Computed values

ordered Zr0.5Ti0.5O2 (C2/m) was studied in r2SCAN, where its shear modulus G equals 54 GPa and its Young modulus equals 145 GPa. Experiment gives Zr0.5Ti0.5O2 (alloy, Pbcn) a Young's modulus of 161 GPa (impulse excitation on ceramics of several porosities).
Mn3CuLiSe4 (P-43m) was studied in r2SCAN, where its shear modulus G equals 14 GPa and its Young modulus equals 38 GPa.
PbNiO4B (Pnma) was studied in r2SCAN+U, where its shear modulus G equals 38 GPa and its Young modulus equals 98 GPa.
Fe3Th2Si4 (Cmcm) was studied in r2SCAN, where its shear modulus G equals 87 GPa and its Young modulus equals 208 GPa.
Au3Ag13Te6S2 (R32) (no spin) was studied in r2SCAN+rVV10, where its shear modulus G equals 13.5 GPa and its Young modulus equals 37.6 GPa.
Within r2SCAN, VMn3Al2 (P-3m1) is found to have a shear modulus G of 80 GPa and a Young modulus of 194 GPa.
Rh2O3(II)-type Fe2O3 (Pbcn) was studied in r2SCAN, where its shear modulus G equals 88 GPa and its Young modulus equals 230 GPa. As measured, Fe2O3 (hematite, R-3c) has a shear modulus of 92.8 GPa (298 K) and a Young's modulus of 200 GPa (approximate).
Within r2SCAN+rVV10, GaCsPo2 (C2/c) is found to have a shear modulus G of 4.9 GPa and a Young modulus of 13.6 GPa.
MnAs2O4 (P42/mbc) was studied in r2SCAN, where its shear modulus G equals 22 GPa and its Young modulus equals 59 GPa.
Within r2SCAN, SnPtCo2 (I-4m2) is found to have a shear modulus G of 56 GPa and a Young modulus of 150 GPa.
lithium rhenate(VII) (LiReO4) (F-43m) was studied in r2SCAN, where its shear modulus G equals 6 GPa and its Young modulus equals 17 GPa.
ordered Mg0.5Hg0.25Cd0.25Te (I-4) was studied in r2SCAN+rVV10, where its shear modulus G equals 13 GPa and its Young modulus equals 36 GPa.